Simulation summary

With HSE, we obtain for rhombohedral RbYS2 (R-3m, No. 166) a calculated bandgap energy of 3.30 eV. When RbYS2 (R-3m) is measured, the band gap is 4.04 eV (doped, band edge in photoluminescence excitation).

With r²SCAN, we obtain for trigonal SrSi2 (P-3m1, No. 164) a V/N of 23.5 Å³/atom. When SrSi2 (P4332) is measured, the volume is 23.04 Å³/atom (diffraction).

Calculations on rhombohedral ordered Mg0.6Hg0.4O (R-3m, No. 166) with HSE yield a calculated lowest direct band-gap energy E_dir of 1.813 eV.

Calculations on CoAl2 (I4/mmm) (on the lattice of RuAl2) with r²SCAN yield an electronic DOS in a window of about ±0.2 eV centered on the Fermi energy of 0.599 states/eV per atom and an average electron speed at the Fermi level of 2.674 10⁵ m/s.

Calculations on tetragonal AgZn2GaO4 (I-42m, No. 121) with GGA-PBEsol yield a bulk elastic modulus of 135 GPa.

With r²SCAN, we obtain for orthorhombic MnFe2 (Cmcm, No. 63) (+2.4% isotropic strain within the (100) plane) (remark: without LO-TO splitting) a highest optical phonon frequency at Γ of 295 cm^-1.

Calculations on Pb4Hg2Se2TeS3 (C2) with r²SCAN yield an E_form of -0.38 eV atom⁻¹.

With GGA-PBEsol, we obtain for cubic Ru4ZrGe3 (Im-3m, No. 229) a bulk elastic modulus of 228 GPa.

Calculations on hexagonal Zn4Pt2GaSi (P-6m2, No. 187) with PET-OMAD-S (machine-learned potential) yield a V/N of 15.2 Å³/atom.

With GFN1-xTB (tight binding), we obtain for InAl3P2As2 (R3m) a V/N of 22.7 Å³/atom.

Calculations on Y2RuSi2 (P4/mbm) with PET-OMAD-S (machine-learned potential) yield an E_form of -0.83 eV atom⁻¹.

With r²SCAN, we obtain for orthorhombic Cu3Ge (uniaxial strain ε = -1.5% along [001]) a V/N of 12.3 Å³/atom.

Calculations on tetragonal GeO2 with PET-OMat-S+D3(BJ) (machine-learned potential) (remark: without LO-TO splitting) yield a highest optical phonon frequency at Γ of 801 cm^-1. In experiments on it, the highest zone-centre phonon is 873 cm⁻¹ (rutile-type, 300 K, micro-Raman spectroscopy).

With LAK, we obtain for tetragonal SrCaTiPtO6 (I-4, No. 82) (remark: doubtful) a m_h* (harmonic average over directions) of 1.912 mₑ.

With GGA-PBEsol, we obtain for CdZn3Se3Te (Cm) (-1.5% uniaxial strain along [001]) a strain-induced change in total energy of 1.023 meV atom⁻¹ and a uniaxial stress (+ tensile, − compressive) of -0.862 GPa.

Calculations on wurtzite CdTe (P6_3mc, No. 186) (+3% isotropic strain within the (11-20) plane) with r²SCAN (remark: without LO-TO splitting) yield a highest optical phonon frequency at Γ of 131 cm^-1. Experimentally, unstrained CdTe (F-43m) has a highest zone-centre phonon of 141 cm⁻¹ (Raman scattering).

Calculations on CaGeO2S (P4mm) with DFT-LDA (remark: doubtful: it includes the strain energy of another functional's geometry) yield an E_form of -2.09 eV atom⁻¹.

With PET-OMat-S (machine-learned potential), we obtain for tetragonal Au2ZnGeTe4 (I-4, No. 82) an elastic stiffness constant C44 of 24.49 GPa, a Poisson's ratio (Voigt–Reuss–Hill average) of 0.323, a longitudinal wave velocity of the polycrystalline aggregate of 3.122 km s⁻¹, a v_t (polycrystal) of 1.597 km s⁻¹ and a Θ_D (elastic) of 169.6 K.

With PET-OMat-S (machine-learned potential), we obtain for orthorhombic Ir2RhCu (Pmm2, No. 25) a lowest q = 0 optical phonon frequency ν_opt (minus sign if imaginary) of 115.6 cm^-1.

With mBJ, we obtain for BaAgBi (P63/mmc) a calculated bandgap energy of 0.00 eV.

With r²SCAN, we obtain for HgAlInSe4 (I-4) a m_h* (harmonic average over directions) of 0.304 mₑ.

Calculations on tetragonal VNbO5 (P4/nmm, No. 129) with rVV10 yield an elastic stiffness constant C13 of 43.97 GPa, an elastic stiffness constant C33 of 52.61 GPa, an elastic stiffness constant C44 of 29.06 GPa and a Poisson's ratio (Voigt–Reuss–Hill average) of 0.285.

Calculations on rhombohedral RbAg2RhF6 (R-3, No. 148) with GGA-PBEsol yield a V/N of 16.4 Å³/atom.

With r²SCAN, we obtain for YAuInAl4 (P4/mmm) (on the lattice of YRhInAl4) a calculated bandgap energy of 0.00 eV.